First-principles data

We ran PBEsol+DMFT on HfTi$_{2}$Cr$_{2}$N$_{5}$ [R3m] (-3.6% biaxial strain in the (10-10) plane) and found that its calculated band gap is 0.00 eV.

When Cd$_{4}$AtI$_{7}$ [Cm] is calculated with SCAN+rVV10 (remark: doubtful: it includes the strain energy of another functional's geometry), the formation energy is -0.87 eV atom⁻¹.

We ran rVV10 on GeH$_{3}$Cl [Cmc2$_{1}$] (at 1 GPa) (remark: doubtful) and found that its directionally averaged hole effective mass (harmonic mean) is 1.167 m₀.

When bcc Sn [Im$\bar{3}$m] is calculated with MACE-MPA-0 (machine-learned potential), the V/N is 27.3 A^3/atom. In experiments on Sn (I41/amd), the volume is 27.05 Å³/atom (diffraction).

We ran WC on Na$_{2}$Ge$_{4}$O$_{9}$ [Pca2$_{1}$] (remark: doubtful: it includes the strain energy of another functional's geometry) and found that its formation energy is -1.64 eV atom⁻¹.

We ran r²SCAN on ZrW$_{2}$AlC$_{2}$ [P6$_{3}$/mmc] (remark: doubtful: the average over energy may be far from the value at the Fermi level itself, and can even change the other way) and found that its electronic DOS in a window of about ±0.4 eV centered on the Fermi energy is 0.437 states/eV per atom.

We ran N12 on Ga5Al3Se7S [P3m1] (+4.5% shear strain between [11-20] and [0001]) and found that its calculated band gap is 0.89 eV.

We ran DFT-LDA on MgGa$_{2}$Te$_{4}$ [P$\bar{4}$2m] and found that its calculated band gap is 0.55 eV.

When Zn$_{3}$Sb$_{2}$ [C2/m] (+2.4% biaxial strain in the (010) plane) is calculated with r2SCAN-L (remark: doubtful: the average over energy may be far from the value at the Fermi level itself, and can even change the other way), the electronic DOS in a window of about ±0.2 eV centered on the Fermi energy is 0.028 states/eV per atom.

When AuAgCl$_{6}$ [P312] (+1.5% biaxial strain in the (0001) plane) is calculated with HSE, the strain perpendicular to the (0001) plane is -1.035 %.

When W$_{2}$Pt$_{3}$ [I4/mmm] (on the lattice of V2Pt3) is calculated with optB88-vdW, the calculated band gap is 0.00 eV.

We ran HSE12s on MnIrCoSn [F$\bar{4}$3m] and found that its elastic tensor component C$_{44}$ is 99.42 GPa, its highest spin moment of any atom is 4.317 Bohr magnetons, its Voigt-Reuss-Hill Poisson ratio ν$_{VRH}$ is 0.299, its isotropic aggregate V$_{P}$ is 4.525 km/s, its S-wave velocity of the polycrystalline material is 2.425 km/s and its θ$_{D}$ from the mean sound velocity is 324.1 K.